DFT results

Al$_2$SeS, arsenic replacing selenium in a sheet, 1 out of 9 by LDA -> largest spin moment on one atom 0.183 μB
C (space group Fmmm), neutral C vacancy, 24-atom cell by r2SCAN+rVV10 -> largest spin moment on one atom 0.535 μB
low cristobalite (SiO$_2$), neutral silicon monovacancy, supercell size: 24 atoms by PBEsol (remark: doubtful) -> largest spin moment on one atom 0.768 μB
ε-FeSi (space group P2$_1$3), cobalt replacing iron, 6.25% Co substitution by PBEsol -> largest spin moment on one atom 0.250 μB
PdCo$_2$ (space group P$\bar{3}$m1), -1% biaxial epitaxial strain on (0001), i.e. {111} referred to the cubic parent cell by MS2 -> largest spin moment on one atom 1.877 μB
YScTa2O8 (space group P2), neutral Ta vacancy (site 1 of 2), 24-atom cell by r2SCAN (remark: doubtful) -> largest spin moment on one atom 0.785 μB
EuPbS2 (space group R-3m) by PBE -> largest spin moment on one atom 6.583 μB
CdTm$_2$S$_4$ (space group Fd$\bar{3}$m) by LDA -> largest spin moment on one atom 1.595 μB
InGa5PAs5 (space group Cm), neutral P-on-Ga antisite (site 2 of 5), 36-atom cell by HSE06 -> largest spin moment on one atom 0.000 μB
GeSiS4 (space group I-4), B substituting for Ge, 1 in 5 by PBE+D3 -> largest spin moment on one atom 0.153 μB
Li2MgMn3O8 (space group R-3m) by r2SCAN -> largest spin moment on one atom 2.537 μB [experimental value: Li2MgMn3O8 (cation-ordered cubic spinel, P4332): ordered moment 3 μB (powder, for Mn, 1.8 K, SQUID magnetisation isotherm up to 7 T)]
Mo$_2$PbCaO$_8$ (space group I$\bar{4}$), chlorine replacing oxygen (site 1 of 2), 12.5% Cl substitution by r2SCAN (remark: doubtful) -> largest spin moment on one atom 0.407 μB